DFT results

hexagonal SnReTe4 (space group No. 187); rev-vdW-DF2; mass density: 7.965 g/cm³; avg. NN distance rNN: 2.905 Å; cell parameter a: 3.689 Å; c lattice constant: 14.43 Å; ⟨d⟩ from the Sn site to its 6 NNs: 3.097 Å
AlTaO4 (space group Pc), on the lattice of ScTaO4; DFT-LDA; avg. NN distance rNN: 1.922 Å; ⟨d⟩ from the Al site to its 7 NNs: 2.118 Å
Fe5Pt3Ni4 (space group Pm); MACE-MPA-0 (machine-learned potential); lowest zone-center optical phonon frequency (negative if imaginary): 74.00 1/cm
LuNi4P2 (space group P42/mnm); DFT (r2SCAN); volume: 12.4 Å³ per atom
rhombohedral BiSbSe2Te (space group No. 160), +1.2% biaxial strain in the (0001) plane; PET-OMAD-S+D3(BJ) (machine-learned potential) (remark: without LO-TO splitting); highest Γ-point phonon frequency: 180 1/cm; vs expt.: unstrained BiSbSe2Te (R3m): highest zone-centre phonon 186.6 cm⁻¹ (5 K, polarised Raman scattering)
ordered In0.5Ga0.5Se0.75Te0.25, nanosheet, +3% biaxial strain in its plane; DFT (PBE) (remark: doubtful); electron affinity: 4.42 eV
rhombohedral ordered Sn0.8Ge0.2Se0.2Te0.8 (space group No. 160), +1.2% biaxial strain in the (0001) plane; DFT (PBEsol); energy relative to the unstrained structure: 1.815 meV atom⁻¹; mean in-plane stress σ∥ (positive = tensile): 0.858 GPa
tetragonal Hf2Ti2VN5 (space group No. 139); MACE-MPA-0 (machine-learned potential); lowest zone-center optical phonon frequency (negative if imaginary): 91.05 1/cm
L10 TiGa, -2.4% uniaxial strain along [001]; DFT (PBE); cell parameter a: 2.839 Å; c lattice constant: 3.877 Å; mass density: 6.248 g/cm³; avg. NN distance rNN: 2.791 Å; shortest center-to-vertex distance in the Ti coordination polyhedron: 2.791 Å; longest center-to-vertex distance in the Ti coordination polyhedron: 2.839 Å
L10 NiFe (space group P4/mmm), +1.5% biaxial strain in the (100) plane; SevenNet-l3i5 (machine-learned potential); energy relative to the unstrained structure: 5.721 meV atom⁻¹; mean in-plane stress σ∥ (positive = tensile): 5.432 GPa
trigonal Nb5Mn5Si6 (space group No. 157), at 6 GPa; DFT (PBE); dilatation ΔV/V: -3.533 %
Cs2CuInBr6 (space group Fm-3m); SevenNet-0 (machine-learned potential); volume: 32.7 Å³ per atom